compound  space group  system  experiment  method  result
AcNbO₄  #9  point defect V_O  -  r2SCAN, against HSE06's band edges  deepest defect energy level (above the VBM or below the CBM, whichever is closer) 0.55 eV
Si₂AsPCl₂  #4  -  -  PBE0  E_form -0.61 eV per atom
Heusler MgNi2In  Fm-3m  (331) surface, no spin  -  r²SCAN  surface energy per unit area 1.40 J m-2
Ga₂Al₄O₉  #165  -  -  DD-r2SCANH with spin-orbit coupling  computed VBM–CBM gap 8.38 eV
(H₃O)PbFe₅(HSO₄)₆(SO₄)₆  #1  -  -  r2SCAN+U+rVV10  bulk elastic modulus 27 GPa
LiSrAs  #194  -  -  r²SCAN  magnetization M 0.00 μ_B/atom
Sr₂Ce₂O₅  #63  -  -  r2SCANh  computed smallest direct gap 1.46 eV; computed E_gap with SO coupling 1.30 eV; density 5.83 g/cm³
Sr₇Cu₁₆HgO₂₄  #25  -  -  r2SCAN+U  energy by which FM order is favored over the best competing order -157.3 meV per magnetic atom
CaSn₂Bi  #63  neutral point defect V_Bi, Bi-rich chemical potentials  -  r2SCAN+rVV10  defect formation energy 0.45 eV
Ag₂Al₂TeSe₃  #5  -  -  HSE  computed VBM–CBM gap 2.20 eV
C14 Laves phase TbTc₂  -  (0001) slab  -  RPBE  DFT-RPBE adsorption energy E_ads of O -1.65 eV; DFT-RPBE adsorption energy E_ads of N -1.10 eV; RPBE adsorption energy of N relative to that of O 0.55 eV
CdSe₂  #113  -  -  r2SCAN+rVV10  shear modulus G 12 GPa; Young's modulus of elasticity 32 GPa
Ga₃Al₈IrO₁₈  #11  -  -  HSE  E_form -2.62 eV per atom
Dy₂O₃  #166  -  Dy2O3 (Ia-3): shear modulus 65 GPa (ceramic, 298 K, extrapolated to zero porosity), Young's modulus 169.1 GPa (polycrystal, sonic resonance)  GGA-PBEsol  shear modulus G 43 GPa; Young's modulus of elasticity 118 GPa
CaB₂C₂  #140  (0 0 1) slab  -  r²SCAN  work function Φ 1.30 eV
RbReO4  Pnma  -  RbReO4 (I41/a): bulk modulus 19.5 GPa (synchrotron powder XRD in a diamond-anvil cell)  r2SCAN+rVV10  bulk elastic modulus 24 GPa
Ba₄Pt₄CdZn₂In  #16  -  -  GGA-PBEsol  E_form -0.57 eV per atom
CsAgHfTe₃  #63  (0 1 0) slab  -  r2SCAN+rVV10  surface energy per unit area 0.37 J m-2
Ir3PdSi2  P-4m2  (110) surface  -  r²SCAN  work function Φ 5.08 eV
BaHgSe2  Pnma  -  -  r²SCAN  density 6.40 g/cm³; decomposition energy (negative if stable) 30 meV per atom; cohesive energy (E_coh) 3.22 eV per atom
Ca7Cu8ZnO16  P4mm  (101) surface  -  r²SCAN  surface energy per unit area 1.01 J m-2
CaFeTi(PO4)3  R3c  -  -  HSE  computed VBM–CBM gap 4.07 eV
SiB₂O₅  #5  -  -  HSE  E_form -2.63 eV per atom
Sr₂FeTiO₆  #225  -  -  r²SCAN  density 5.37 g/cm³; decomposition energy (negative if stable) 38 meV per atom; cohesive energy (E_coh) 5.83 eV per atom; DOS(E_F) 0.13 per eV per atom
Zr4TaN5  I4/mmm  -  -  r²SCAN  bulk elastic modulus 277 GPa
Nb5C4N  I4/m  -  -  r²SCAN  shear modulus G 199 GPa; Young's modulus of elasticity 490 GPa
ZrSe  #109  (1 1 0) slab  -  r2SCAN+rVV10  work function Φ 3.13 eV
Mg₉W₁₂(OH)₂S₂₄Br₁₆  #143  -  -  HSE  computed VBM–CBM gap 1.35 eV
K₂AgSbS₃  #198  -  -  r2SCAN+rVV10  magnetization M 0.00 μ_B/atom
Hf7Rh2B11  P-3m1  -  -  r²SCAN  E_form -0.96 eV per atom
CaSnTeO6  P-31c  -  -  HSE  computed smallest direct gap 4.80 eV
HoAgO₂  #166  -  -  r²SCAN  E_form -2.52 eV per atom